Formula & Space group & Case & Method & Result & experiment \\
\hline
BeCd$_4$Zn$_3$Te$_8$ & #6 & (100) plane strained biaxially by +2%, remaining dimensions unchanged & LDA & hole effective mass (harmonic mean over directions) 0.211 m₀; half-trace of the in-plane stress tensor (compression negative) 2.124 GPa & - \\
NaV$_2$O$_5$ & #59 & starting structure Pmn2_1 & r2SCAN & volume per atom 12 Å3/atom & volume = 12.25 Å³/atom (295 K, diffraction) \\
Cd$_3$PAs & #67 & - & PET-OMat-S (machine-learned potential) & K$_0$ 48 GPa & - \\
B20 MnSi & P213 & - & rev-vdW-DF2 & ΔE$_f$ -0.5 eV/atom & formation enthalpy = -60.7 kJ/mol (298 K) \\
Ag3Cu3In2 & Pmm2 & +2% uniaxial strain along [100], other dimensions held & PBEsol & avg. NN distance r$_{NN}$ 2.669 angstrom; shortest center-to-vertex distance in the Ag coordination polyhedron 2.619 angstrom; distance from silver to the furthest atom in its first coordination sphere 3.313 angstrom & - \\
TaWSSe$_3$ & #156 & - & PBE+D3(BJ) & unit-cell parameter a 3.317 angstrom; c 12.53 angstrom; crystallographic density D$_x$ 8.816 g/cm^3; avg. NN distance r$_{NN}$ 2.523 angstrom; shortest center-to-vertex distance in the W coordination polyhedron 2.434 angstrom; distance from tungsten to the furthest atom in its first coordination sphere 2.550 angstrom & - \\
SnGeN$_2$ & #46 & +3% isotropic strain within the (010) plane & PBE0@PBE & calculated minimum direct band gap 2.966 eV & - \\
MgZnO2 & Pm & +0.75% shear strain between [001] and [010] & HSE06@PBE & calculated band-gap energy 3.4 eV & MgZnO2 (alloy, P63mc): band gap = 4.5 eV (film) \\
InGaO3 & I4/mcm & at 9 GPa & PBEsol & volume per atom 10 Å3/atom & InGaO3 (P63/mmc) at ambient pressure: volume = 11.42 Å³/atom (diffraction) \\
BaSrBi$_4$O$_{12}$ & #10 & in the BaSrSb$_4$O$_{12}$ lattice & RPBE & calculated minimum direct band gap 2.276 eV & - \\
EuZnSi & #71 & -0.8% isotropic strain within the (100) plane & PBEsol & volume per atom 20 Å3/atom & unstrained EuZnSi (P63/mmc): volume = 23.02 Å³/atom (diffraction) \\
MnNi$_2$Si & #225 & - & PBE & calculated band-gap energy 0.0 eV & - \\